* As<sub>4</sub>P<sub>3</sub>Br<sub>3</sub>, 2D sheet, uniaxial Δa/a<sub>0</sub> = -1.2%, with a the shortest lattice vector: DFT (PBE) lattice parameter a 3.605 angstrom, lattice constant b 24.74 angstrom, mean nearest-neighbor separation 2.504 angstrom, thickness between the outermost atoms 4.287 angstrom, shortest Br–neighbor distance in the first coordination shell 2.657 angstrom, largest Br–ligand distance in the first coordination shell 2.815 angstrom
* RbTiV<sub>2</sub>O<sub>7</sub> [P2/c]: PBE+U lattice parameter a 8.611 angstrom, lattice constant b 4.957 angstrom, c-axis lattice parameter 7.115 angstrom, β (conventional cell) 101.0 deg
* WReS<sub>4</sub> [P-3m1], under 6 GPa: PBE+D3(BJ) lattice parameter a 3.086 angstrom, c-axis lattice parameter 22.94 angstrom, density ρ 8.743 g cm⁻³, mean nearest-neighbor separation 2.384 angstrom, average W-site bond length (6 nearest neighbors) 2.388 angstrom
* L12 MnPt<sub>3</sub>: DFT (PBEsol) lattice parameter a 3.873 angstrom, density ρ 18.30 g cm⁻³, mean nearest-neighbor separation 2.739 angstrom; vs lab value: a = 3.897 Å (diffraction)
* HfZrTi<sub>2</sub>N<sub>4</sub> [Pmmm]: DFT (PBEsol) lattice parameter a 3.108 angstrom, lattice constant b 4.381 angstrom, c-axis lattice parameter 6.221 angstrom, density ρ 8.262 g cm⁻³, mean nearest-neighbor separation 2.185 angstrom, shortest Zr–neighbor distance in the first coordination shell 2.190 angstrom
* Au<sub>2</sub>AlPbO<sub>4</sub> [P-6m2]: DFT (PBE) lattice parameter a 3.184 angstrom, c-axis lattice parameter 25.86 angstrom, density ρ 10.12 g cm⁻³, mean nearest-neighbor separation 2.078 angstrom, shortest Al–neighbor distance in the first coordination shell 2.038 angstrom, largest Al–ligand distance in the first coordination shell 2.039 angstrom
* Ag<sub>9</sub>InSn<sub>2</sub> [P-6m2], +1.2% isotropic strain within the (11-20) plane: DFT (PBE) lattice parameter a 3.113 angstrom, c-axis lattice parameter 29.16 angstrom, density ρ 9.108 g cm⁻³, mean nearest-neighbor separation 2.948 angstrom, shortest Ag–neighbor distance in the first coordination shell 2.913 angstrom, largest Ag–ligand distance in the first coordination shell 3.153 angstrom
* Mg6ZnO7 [R-3m], +0.8% uniaxial strain along [0001]: DFT (PBE) lattice parameter a 3.010 angstrom, c-axis lattice parameter 52.04 angstrom, density ρ 3.944 g cm⁻³, mean nearest-neighbor separation 2.129 angstrom, shortest Mg–neighbor distance in the first coordination shell 2.114 angstrom, largest Mg–ligand distance in the first coordination shell 2.132 angstrom